First-principles data

- SnPtTe4 (#10): GGA-PBEsol density of states within about 0.4 eV of the Fermi level 0.403 states/eV per atom
- RhAl5 (#38), point defect V_Rh^×, 36-atom cell: AM05 density of states within about 0.4 eV of the Fermi level 0.411 states/eV per atom
- ZrTiSe4 (#10): PBE+D3(BJ) density of states within about 0.4 eV of the Fermi level 0.258 states/eV per atom
- half-Heusler MnAuSb: GGA-PBE (remark: not the ground state) density of states within about 0.4 eV of the Fermi level 0.498 states/eV per atom, spin polarisation near the Fermi level -41.44 %, largest spin moment on one atom 4.143 μB; vs lab value: ordered moment 4.2 μB (for Mn)
- Sn4C3Ge (R3m): PW91 density of states within about 0.4 eV of the Fermi level 0.147 states/eV per atom
- Ta2VC3 (#164), point defect H_i^×, 24-atom cell: DFT-LDA density of states within about 0.4 eV of the Fermi level 0.348 states/eV per atom
- δ′-niobium nitride, point defect V_N^×, 36-atom cell: GGA-PBEsol density of states within about 0.4 eV of the Fermi level 0.295 states/eV per atom
- TiVSiGe (#6), under -0.8% of biaxial strain in the (010) plane (on the ordered crystal's own axes): GGA-PBE density of states within about 0.4 eV of the Fermi level 0.683 states/eV per atom
- Zr2CN (Pm), Cl substituting for C (site 2 of 4), 25% Cl: DFT-LDA density of states within about 0.4 eV of the Fermi level 0.358 states/eV per atom
- SrHfSb2 (#166): GGA-PBEsol density of states within about 0.4 eV of the Fermi level 0.267 states/eV per atom
- Hf4Se3Te5 (#156), point defect Se_i^×, 36-atom cell: DFT-LDA density of states within about 0.4 eV of the Fermi level 0.241 states/eV per atom
- Rh2CoCu3Ni2 (#42): GGA-PBE density of states within about 0.4 eV of the Fermi level 1.222 states/eV per atom, spin polarisation near the Fermi level -37.41 %, largest spin moment on one atom 1.739 μB, energy of mixing from RhCo2Ni and RhCu2Ni in the Pmm2 structure 39.54 meV/atom